{"compound": "Y2GaInN4", "space_group": "R-3m", "method": "HSEsol", "calculated lowest direct band-gap energy E_dir [eV]": 2.836}
{"compound": "(11-20)-oriented TlBiSe2 surface", "space_group": "R-3m", "system": "8.6-Å-thick slab", "method": "GGA-PBEsol", "calculated lowest direct band-gap energy E_dir [eV]": 1.315}
{"compound": "(110)-oriented B1 NaBr surface", "system": "10.5-Å-thick slab", "method": "HSE", "calculated lowest direct band-gap energy E_dir [eV]": 4.806, "lab value": "bulk NaBr (NaCl structure, Fm-3m): band gap = 7.5 eV (approximate value)"}
{"compound": "(11-20)-oriented CuPt-type InGaAs2 surface", "system": "6.2-Å-thick slab", "method": "HSE", "calculated lowest direct band-gap energy E_dir [eV]": 1.260, "lab value": "Ga0.5In0.5As (alloy, F-43m): band gap = 0.72 eV (polycrystal, 300 K, direct, n = 5e16 to 2.5e18 cm-3, photoconductivity)"}
{"compound": "(100)-oriented TiSiO4 surface", "space_group": "Pmn2_1", "system": "8.4-Å-thick slab", "method": "r²SCAN", "calculated lowest direct band-gap energy E_dir [eV]": 2.625}
{"compound": "h-MgO", "method": "HSE06@PBE", "calculated lowest direct band-gap energy E_dir [eV]": 4.867, "lab value": "MgO (magnesia, Fm-3m): band gap = 7.8 eV"}
{"compound": "Ta2O5", "space_group": "Pmmn", "method": "HSE06@PBE", "calculated lowest direct band-gap energy E_dir [eV]": 4.703, "lab value": "Ta2O5 (Amm2): band gap = 4.0 eV (powder, diffuse reflectance)"}
{"compound": "AgInGe2O6", "space_group": "R-3", "system": "(11-20) surface, 7.8 Å film", "method": "HSE06@PBE", "calculated lowest direct band-gap energy E_dir [eV]": 2.598}